Simulation summary

Task: estimate the rev-vdW-DF2 result for a sheet of rhombohedral SbI3 (R-3) (1 layer).
Answer: ionisation energy 6.32 eV

Q: What does PET-OMat-S+D3(BJ) (machine-learned potential) give for P substituting for Te in WMoSe3Te (P3m1) (1 in 4)?
A: The substitutional energy is 0.05 eV.

Task: estimate the DFT-LDA result for RuNi(110) surface (No. 123) (film thickness 10.9 Å).
Answer: D(E) averaged from about 0.2 eV below to about 0.2 eV above EF 1.530 states/eV per atom

Task: estimate the vdW-DF2 result for Bi substituting for Si (site 2 of 2) in SnSi2Ge3 (P3m1) (1 in 8) (remark: doubtful: it includes the strain energy of another functional's geometry).
Answer: substitutional energy 0.72 eV

Q: What does GGA-PBEsol give for LiCu₃ (No. 221)?
A: The volume is 11.4 Å^3/atom.

Q: What does GGA-PBEsol give for magnesium chromate(110) surface (No. 141) (film thickness 9.4 Å) (remark: doubtful)?
A: The electron affinity (EA) is 5.74 eV.

Task: estimate the AM05 result for ordered Cd₀.₅Hg₀.₅Te(112̄0) surface (No. 156) (film thickness 6.9 Å).
Answer: γ_surf 0.21 J/m²

Q: What does r²SCAN give for CoAl₆(100) surface (No. 12) (film thickness 8.6 Å) (remark: doubtful: it includes the strain energy of another functional's geometry)?
A: The γ_surf is 0.99 J/m².

Q: What does DFT-LDA give for AlGaNP (No. 31)?
A: The ΔH_mix relative to Ga₂NP (Pmn21) and Al₂NP (Pmn21) is 67.88 meV/atom.

Q: What does MACE-MPA-0 (machine-learned potential) give for Ru₃Ag(110) surface (No. 123) (film thickness 3.8 Å)?
A: The γ_surf is 2.08 J/m².

Task: estimate the rSCAN result for a sheet of Sb2Se3 (Pnma) (1 layer) (remark: doubtful).
Answer: orientationally averaged effective hole mass (harmonic average) 0.546 m_0

Q: What does HSE give for a zirconium-on-tin substitution in a sheet of tin diselenide (1 out of 12)?
A: The calculated largest gap near EF is 1.244 eV and the calculated ε(lowest unoccupied) − ε(highest occupied) is 1.244 eV.

Task: estimate the GGA-PBEsol result for neutral interstitial carbon in CrAsBr (No. 160) (24 atoms per supercell).
Answer: net magnetic moment of the simulation cell (spin only) 17.94 μ_B

Q: What does GGA-PBEsol give for neutral interstitial nitrogen in silicon-II (32-atom cell, μi = μi(pure element))?
A: The E_f is 0.14 eV.

Q: What does SCAN give for Hf4ZrCN4 (R3m)?
A: The D(E) averaged from about 0.4 eV below to about 0.4 eV above EF is 0.283 states/eV per atom.

Q: What does rev-vdW-DF2 give for the (110) surface of zinc-blende ZnSe (F-43m) (13.9 Å film)?
A: The electron affinity (EA) is 4.18 eV.
Experiment gives the (110) surface of ZnSe (F-43m) an electron affinity of 4.12 eV ((110) face, photoemission ionisation energy minus band gap).

Task: estimate the rSCAN result for Sc2AlGaO6 (R3) (remark: doubtful).
Answer: orientationally averaged effective hole mass (harmonic average) 1.099 m_0

Q: What does GGA-PBE give for the (100) surface of Mg2SnO4 (Pbam) (7.8 Å film)?
A: The nearest-neighbor distance averaged over all atoms is 2.002 Å, the slab thickness between the outermost nuclei is 7.356 Å and the minimum interatomic distance is 1.972 Å.

Q: What does GGA-PBE give for PtFe(101̄0) surface (No. 166) (film thickness 6.3 Å)?
A: The γ_surf is 1.83 J/m².

Q: What does r²SCAN give for a sheet of WMoTe4?
A: The E_vac − EF is 4.53 eV.

Task: estimate the WC result for a lanthanum-on-barium substitution in Ba₂HfS₄ (No. 139) (25% La doping).
Answer: calculated largest gap near EF 1.171 eV and calculated ε(lowest unoccupied) − ε(highest occupied) 0.000 eV

Q: What does r²SCAN+rVV10 give for a neutral vacancy on the titanium sublattice (site 2 of 2) in ordered Hf₀.₂₅Ti₀.₇₅Si₂ (No. 38) (36 atoms per supercell)?
A: The D(E) averaged from about 0.4 eV below to about 0.4 eV above EF is 0.248 states/eV per atom.

Q: What does GGA-PBEsol give for tellurium(0001) surface (No. 152) (film thickness 11.9 Å) (remark: doubtful)?
A: The γ_surf is 0.33 J/m².

Q: What does rVV10 give for a neutral Te vacancy (site 3 of 4) in WMo3Se4Te4 (P3m1) (36-atom cell)?
A: The calculated ε(lowest unoccupied) − ε(highest occupied) is 0.089 eV.

Q: What does GGA-PBEsol give for an oxygen-on-carbon substitution in Ti₂CN (No. 25) (25% O doping) (remark: doubtful)?
A: The D(E) averaged from about 0.4 eV below to about 0.4 eV above EF is 0.692 states/eV per atom.

Q: What does GFN1-xTB (tight binding) give for Si3C5 (P-43m)?
A: The volume is 9.7 Å^3/atom.

Q: What does HSE give for Cs₂InBiCl₆ (No. 225)?
A: The calculated energy gap is 1.87 eV.

Q: What does r²SCAN+D4 give for rock salt rubidium bromide(110) surface (No. 225) (film thickness 9.9 Å)?
A: The electron affinity (EA) is 1.24 eV.

Q: What does PET-OMAD-S (machine-learned potential) give for a neutral vacancy on the tellurium sublattice (site 5 of 7) in GeBiSb₃Te₇ (No. 156) (36-atom cell, μi = μi(pure element)) (remark: doubtful: it includes the strain energy of another functional's geometry)?
A: The E_f is 1.83 eV.

Task: estimate the vdW-DF2 result for a freestanding sheet of lead(II) oxide (No. 31) (4-layer-thick film).
Answer: cleavage energy 0.28 J/m²

Q: What does r²SCAN give for In₅AlAs₂P₄ (No. 25)?
A: The E_form is -0.42 eV atom⁻¹.

Q: What does r²SCAN give for ScCu₂N₂Cl (No. 187)?
A: The E_form is -0.41 eV atom⁻¹.